According to r²SCAN, tetragonal Al₂CaLi₄ (space group I4/mmm) has a volume per atom of 19.0 Å³ per atom.
According to r²SCAN, orthorhombic V₂TiC₂ (space group Fddd) has a volume per atom of 10.9 Å³ per atom.
According to optB86b-vdW, GaSe (space group P-6m2) has a volume per atom of 24.9 Å³ per atom. Measurements on GaSe (P-6m2) find a volume of 24.14 Å³/atom (diffraction).
At the r²SCAN level, RbF (space group P63/mmc) shows a volume per atom of 22.4 Å³ per atom. When RbF (Fm-3m) is measured, the volume is 22.43 Å³/atom (diffraction).
According to r²SCAN, PdAlO4 (space group I41md) has a volume per atom of 9.8 Å³ per atom.
At the r2SCAN+rVV10 level, skutterudite CoAs3 (space group Im-3) shows a volume per atom of 17.1 Å³ per atom. Experiment gives CoAs3 (Im-3) a volume of 17.26 Å³/atom (diffraction).
At the GGA-PBEsol level, MgAl2Si10O24 (space group P1) shows a volume per atom of 21.8 Å³ per atom.
According to r2SCAN+rVV10, rhombohedral ZrYbS₃ (space group R3̄) has a volume per atom of 23.0 Å³ per atom.
At the r²SCAN level, trigonal Fe₃MnO₂N₃ (space group P3m1) shows a volume per atom of 11.2 Å³ per atom.
According to HSE06+D3, tetragonal MnGeSb₂ (space group I4̄2d) has a volume per atom of 28.8 Å³ per atom.
At the r2SCAN+rVV10 level, rhombohedral CdTeI₆ (space group R3̄) shows a volume per atom of 38.4 Å³ per atom.
At the r²SCAN level, CsNi20N4 (space group P4/mmm) shows a volume per atom of 13.1 Å³ per atom.